Computed values

ordered Ga$_{0.5}$Al$_{0.5}$BN$_2$ (P3m1, #156) was studied in DFT-LDA, where its density of electronic states g(E) within roughly 0.4 eV on either side of the Fermi level equals 0.271 states/eV per atom. InPbS2 (P4/mmm) was studied in MACE-MPA-0 (machine-learned potential), where its cell volume per atom equals 25.2 Å³ per atom. TaRu3 (Pm-3m) was studied in DFT (PBE), where its density of electronic states g(E) within roughly 0.2 eV on either side of the Fermi level equals 1.134 states/eV per atom, its Fermi-surface average of v$_F$ equals 4.762 10⁵ m/s, its Hill-averaged shear modulus G$_H$ equals 129.3 GPa, its polycrystalline Young's modulus (Hill) equals 335.7 GPa, its elastic stiffness constant C$_{11}$ equals 390.9 GPa and its elastic stiffness constant C$_{12}$ equals 220.4 GPa. Ge$_2$Ga$_2$Te$_5$ (P$\bar{3}$m1, #164) was studied in rev-vdW-DF2, where its lattice parameter a equals 4.131 Å, its unit-cell edge length c equals 16.51 Å, its density equals 6.280 g cm⁻³, its mean nearest-neighbor separation equals 2.843 Å, its smallest first-neighbour distance of germanium equals 2.903 Å and its maximum distance from Ge to its first-shell neighbors equals 2.975 Å. ordered AlP$_{0.25}$As$_{0.5}$Sb$_{0.25}$ (P3m1, #156) (lattice parameters set to Ga$_4$PAs$_2$Sb values) was studied in GFN1-xTB (tight binding), where its Hill-averaged shear modulus G$_H$ equals 23.60 GPa, its polycrystalline Young's modulus (Hill) equals 58.76 GPa, its elastic stiffness constant C$_{11}$ equals 70.40 GPa, its elastic stiffness constant C$_{12}$ equals 27.47 GPa, its elastic stiffness constant C$_{13}$ equals 13.69 GPa and its elastic stiffness constant C$_{33}$ equals 95.70 GPa. Experiment gives AlCu (C2/m) a volume of 14.03 Å³/atom (diffraction). AlCu (Pm$\bar{3}$m, #221) was studied in DFT (PBE), where its cell volume per atom equals 13.4 Å³ per atom. Within DFT (PBE), KW3O9 (P6mm) (+2.4% uniaxial strain along [0001], other dimensions held) is found to have a mean nearest-neighbor separation of 2.044 Å, a smallest first-neighbour distance of tungsten of 1.931 Å and a maximum distance from W to its first-shell neighbors of 1.974 Å. Within DFT-LDA, ordered Ba$_{0.5}$Sr$_{0.5}$TeO$_3$ (Pm, #6) (+2% (001) biaxial strain) is found to have a lattice parameter a of 4.389 Å, a lattice constant b of 5.961 Å, a unit-cell edge length c of 6.771 Å, a density of 5.633 g cm⁻³, a mean nearest-neighbor separation of 2.042 Å and a smallest first-neighbour distance of oxygen of 1.882 Å.